Within GGA-PBEsol, Sr₂ZnO₂Br₂ (C2/m) is found to have a cell volume per atom of 21.3 Å³ per atom.
Within HSE06+D3(BJ), La₂SeF₂Cl₂ (R-3m) (+1.2% strain applied along the [1-100] axis) is found to have a calculated energy band gap of 3.66 eV.
NaICl₂ (R-3m) was studied in GGA-PBEsol, where its wavenumber of the lowest-lying optical phonon at the Brillouin zone centre (negative if imaginary) equals -43.01 cm⁻¹, its average electronic part of the relative permittivity equals 3.703, its mean long-wavelength refractive index equals 1.924 and its Δn (ne − no) equals 0.605.
RuZn2 (P4/mmm) was studied in DFT-LDA (remark: doubtful), where its near-Fermi-level density of states (DOS, window half-width ≈ 0.2 eV) equals 0.645 states/eV per atom and its average vF equals 3.646 10⁵ m/s.
Within PBEsol+D3(BJ), RbSrCaO₆I (R3) is found to have a calculated energy band gap of 2.68 eV.
Within r2SCAN+D3(BJ), InTe (R3m) is found to have a calculated smallest direct gap of 0.746 eV. In the lab, InTe (tetragonal TlSe-type, I4/mcm) shows a band gap of 0.4 eV (77 K, scanning tunnelling spectroscopy).
FeTaF₆ (Fm-3m) (-2% strain applied along the [001] axis) was studied in HSE06 hybrid DFT, where its magnetic moment per atom equals 0.38 μ_B/atom.
Y₃FeNi₂ (P4/mmm) was studied in MACE-MPA-0 (machine-learned potential), where its bulk elastic modulus equals 68 GPa.
Ga₂AlB₂N₅ (R3m) was studied in PET-OMat-S (machine-learned potential) (remark: without LO-TO splitting), where its highest-frequency Γ mode without LO–TO splitting equals 1153 cm⁻¹.
Within GGA-PBEsol, BeCaSSe (P3m1) is found to have a cell volume per atom of 22.5 Å³ per atom.
Within WC, Sc3FeO (Pm-3m) (-1.5% biaxial strain in the (111) plane) is found to have a near-Fermi-level density of states (DOS, window half-width ≈ 0.2 eV) of 1.159 states/eV per atom, a spin polarization near EF of 17.61 % and a highest spin magnetic moment among all atomic sites of 2.296 μ_B.
Within r2SCAN meta-GGA, Mg₃Sc₄Cu (P4/mmm) is found to have a cell volume per atom of 21.8 Å³ per atom.
In₄NPSbAs (I-4) was studied in r2SCAN50, where its enthalpy of mixing ΔH_mix from the I-4 end members In₄NPAs₂ and In₄NPSb₂ equals -3.002 meV atom⁻¹.
Within GGA-PBEsol, CaMgSb (I4/mmm) is found to have a c33 of 98.25 GPa, a c44 of 24.40 GPa, a νH of 0.226, a longitudinal acoustic velocity (polycrystalline average) of 4.683 km/s, a transverse elastic wave velocity in the polycrystal of 2.785 km/s and a ΘD (elastic) of 309.9 K.
TiInSeS (R3m) was studied in GGA-PBEsol, where its ΘD (elastic) equals 219.1 K.
Within r2SCAN+D3(BJ), ZnN₆ (P2₁/c) (+0.75% strain applied along the [010] axis) is found to have a maximum first-shell Zn–neighbour separation r_max of 2.033 Å and a ⟨ε⊥⟩ of -0.232 %.